Computed values

Formula, Space group, System, Method, Remark, Volume per atom [Å³/atom], lab value
NaLiTa2S4, P-3m1, -, r2SCAN, -, 16.7, -
Li3TaSSe3, "R3m, #160", -, SevenNet-0 (machine-learned potential), -, 29.7, -
MgSn2ZnTe4, Pmm2, -, HSE06, -, 35.7, -
Mg4HgO5, I4/m, -, PBEsol, -, 10.5, -
Cs2BaSrTe2F2, P4mm, at 4.5 GPa, PET-OMAD-S (machine-learned potential), -, 27.9, -
MnCoB2, "Pmc21, #26", pressure: 8 GPa, r2SCAN, -, 7.8, -
GeSi6C6Sn, "R3m, #160", -, r2SCAN, -, 12.3, -
Mn6Te5S, R3, -0.8% uniaxial strain along [11-20], HSE06, -, 23.7, -
Cs2ZrI3Cl3, "Fmm2, #42", -, SevenNet-l3i5+D3(BJ) (machine-learned potential), -, 38.4, -
Ti6TaAl5, "Cmmm, #65", -, optPBE-vdW, -, 16.5, -
AISe, "P42/m, #84", -, HSE06, -, 38.4, AgInSe2 (I-42d): volume = 27.00 Å³/atom (diffraction)
K2NiF4-type Ba2ZrO4, -, -, HSE06, -, 16.8, volume = 17.16 Å³/atom (diffraction)
Ti7Sb, I4/mmm, -, r2SCAN, -, 17.7, -
PbSnZnSe3, "I4mm, #107", pressure: 4 GPa, PET-MAD-S 1.6 (machine-learned potential), -, 24.1, -
Ta8Co3NiAl12, "R-3m, #166", -, EAM (force field), doubtful: it relaxed to a cell whose proportions differ from the given one's by over 8%, 16.0, -
Cd4OS3, "Pmn21, #31", uniaxial strain ε = +1.5% along [100], HSE06, -, 23.0, -